Compound  Symmetry  System  Method  Remark  Result  observed
F6 Mg1 Pd1  Fm3̄m  -  HLE17  doubtful  directionally averaged hole effective mass (harmonic mean) 3.885 mₑ  -
AgSbS2  Pnma  -  DD-r2SCANH  -  calculated bandgap energy 1.94 eV  AgSbS2 (miargyrite, monoclinic, Cc): band gap 1.72 eV (powder, diffuse reflectance spectroscopy)
Bi1 Ge1 O5 Sb1  Cm  ε_[001] = +1.6%, uniaxial  r2SCAN0  -  calculated bandgap energy 4.67 eV  -
IrPb  P63/mmc  -  SevenNet-0 (machine-learned potential)  -  cell volume per atom 21.7 Å³ per atom  volume 19.21 Å³/atom (diffraction)